r2SCAN meta-GGA predicts that the (21-30) surface of Ni3Sn [P63/mmc] (no spin) has a surface energy per unit area of 1.68 J/m2.
r2SCAN, without spin-orbit coupling, over all directions predicts that Li2 Na3 O5 Sb1 [C2/m] has a conduction-band effective mass of 0.44 mₑ.
r2SCANh, of the electrons alone, at long wavelengths predicts that KHI2 [C2/m] has a refractive index anisotropy (Δn) of 0.468 and a refractive index n of 1.716.
GGA-PBEsol predicts that ScTi3N4 [Pm-3m] has a bulk resistivity at room temperature of 15.5 uOhm cm.
HSE06 hybrid DFT predicts that In1 Ir1 S3 [R-3] (temperature: 300) has a κL along c at 300 K (HSE06, phonon BTE) of 6.20 W m-1 K-1.
PBE0 gives SrBe(CN2)2 [Pnma] a PBE0 band gap of 5.64 eV.
r2SCAN meta-GGA gives Al1 O4 Ta1 [Pbcn] an average volume per atom of 10.0 Å3/atom. As measured, it has a volume of 10.06 Å³/atom (diffraction).
r2SCAN meta-GGA predicts that Mg6 O8 Ti1 [Fm-3m] has a G-modulus of 109 GPa and a Young's modulus (Y) of 263 GPa.
HSE06 hybrid DFT gives YZr2Pt2AuSb4 [Cc] a calculated band gap of 0.86 eV.
r2SCAN meta-GGA gives Mo1 P2 Ru1(10-10) [P6_3/mmc] a surface energy per unit area of 1.80 J/m2.
r2SCAN meta-GGA predicts that C14 SrMg2 [P63/mmc] has an average volume per atom of 31.4 Å3/atom. Experimentally, it has a volume of 31.40 Å³/atom (diffraction).
r2SCAN meta-GGA predicts that In1 P1 Rh2(101) [Pmmn] has a surface energy per unit area of 1.16 J/m2.
r2SCAN+rVV10 gives SrZn(CN2)2 [Pnma] a calculated direct band gap of 3.44 eV.
Boltzmann equation in PET-MAD, on a structure that the potential relaxed and DFT didn't predicts that BiRh3S6 [P-31c] (temperature: 300) has a fractional four-phonon scattering rate Γ4/Γ_tot of heat-carrying phonons at 300 K from the Boltzmann transport equation (BTE) using an ML interatomic potential of 6.0 %, a MLIP-BTE mean free path Λ50 at 50% thermal conductivity accumulation at 300 K of 16.9 nm, a lattice contribution to the a-axis thermal conductivity at 300 K (MLFF + BTE) of 7.21 W m-1 K-1, a κ_lat along the b axis at 300 K from the phonon Boltzmann equation with a machine-learned potential of 7.21 W m-1 K-1 and a c-axis lattice thermal conductivity at 300 K from the Boltzmann transport equation with a machine-learned potential of 1.72 W m-1 K-1.
r2SCAN meta-GGA gives As2 Ca2 Zn1 [Pm] a bulk modulus B of 53 GPa.
derived from AMSET without the carriers' screening of phonons (r2SCAN's bands fitted to HSE06's, with spin-orbit coupling), and from the phonons' Boltzmann equation (r2SCAN+rVV10) gives Cu2TiTe3 [Pmmn] (temperature: 300) a ZT_max (p-type, T = 600 K, κph scaled from 300 K) of 1.24.
r2SCAN meta-GGA predicts that Pt5 Si3(010) [Pbam] has an electron work function of 5.14 eV.
r2SCAN meta-GGA gives Au2 Cd1 S4 Sn1 [P2/c] an average volume per atom of 23.9 Å3/atom.
r2SCAN meta-GGA predicts that N3 Ti1 V2 [R-3m] (remark: the magnetic order is undecided) has a total magnetic moment per atom of 0.00 μB/atom.
HSE06 hybrid DFT predicts that Mg1 N14 P8 [Cmcm] has a calculated direct band gap of 5.40 eV, a theoretical density of 3.16 g cm⁻³ and a ΔE vs. competing phases of -30 meV per atom.
r2SCAN meta-GGA gives Nb2Mo4O17 [P-1] a total magnetic moment per atom of 0.00 μB/atom.
Boltzmann equation in r2SCAN predicts that ScIn(BO3)2 [R-3] has an off-diagonal share of the lattice thermal conductivity at 300 K from r2SCAN Boltzmann transport of 2.08 %, a ratio of maximum to minimum directional lattice thermal conductivity at 300 K from the Boltzmann transport equation with the r2SCAN functional of 1.17, a lattice contribution to the thermal conductivity along the least conducting axis at 300 K, calculated by solving the BTE with the r²SCAN functional of 12.61 W m-1 K-1, an average relative linewidth ⟨Γ/ω⟩ at 300 K from the r2SCAN phonon Boltzmann equation of 1.10 %, a r2SCAN BTE lattice thermal conductivity at 300 K, averaged over x, y and z of 14.00 W m-1 K-1 and an average lattice thermal conductivity at 300 K for a grain size of 20 nm (r2SCAN) of 4.9 W m-1 K-1.
GGA-PBEsol predicts that Fe4 Ru1 Si5 [Pmma] has an average volume per atom of 10.7 Å3/atom.
r2SCAN, for the best-conducting or the mean polarisation gives Sc8Sb2TeSeI8 [P2/m] (remark: above a zero of ε1 at 1.36 eV that is too damped to count) an energy of the first plasmon for the polarisation of highest conductivity or averaged over polarisations of 16.50 eV.
r2SCAN meta-GGA predicts that Cu3 Ge1 Pt4 [I4/mmm] has a theoretical density of 15.77 g cm⁻³, a ΔE vs. competing phases of 6 meV per atom, a cohesive energy Ec of 5.06 eV per atom and a N(EF) of 0.34 per eV per atom.
r2SCAN meta-GGA gives Fe2CoNi [F-43m] a theoretical density of 8.40 g cm⁻³, a ΔE vs. competing phases of 176 meV per atom, a cohesive energy Ec of 4.66 eV per atom and a N(EF) of 1.40 per eV per atom.
r2SCAN meta-GGA predicts that ordered Sr0.5Ca0.5Ga2 [P6/mmm] has a bulk modulus B of 50 GPa.
HSE06 hybrid DFT predicts that Cd2 O3 Zn1 [Imm2] (remark: or more) has a minimum same-k energy spacing from the lowest conduction band to the next near the conduction band minimum in HSE06 of 3 eV and a smallest HSE06 direct gap between the first and second conduction bands near the band edge (up to 5 eV) of 5.00 eV.
r2SCAN+rVV10 with independent particles and HSE06's gap, at long wavelengths predicts that DySF [P4/nmm] has a zero-frequency birefringence at the independent-particle level of 0.188 and an independent-particle refractive index in the long-wavelength limit of 2.32.
derived from AMSET without the carriers' screening of phonons (r2SCAN's bands fitted to HSE06's, with spin-orbit coupling), and from the phonons' Boltzmann equation (r2SCAN+rVV10) gives SrCd2Sb2 [P-3m1] (temperature: 300) a ZT_max (p-type, T = 600 K, κph scaled from 300 K) of 0.53.
HSE06 hybrid DFT gives F1 Gd2 H1 O4 Te1 Y2 [I-4m2] a largest local moment of 6.86 μ_B, a magnetization of 0.00 T and a lowest energy among non-FM spin configurations, referenced to FM of -2 meV per magnetic atom.
r2SCAN meta-GGA gives Hf1 O8 W2(100) [C2/c] an ionization potential of 9.31 eV.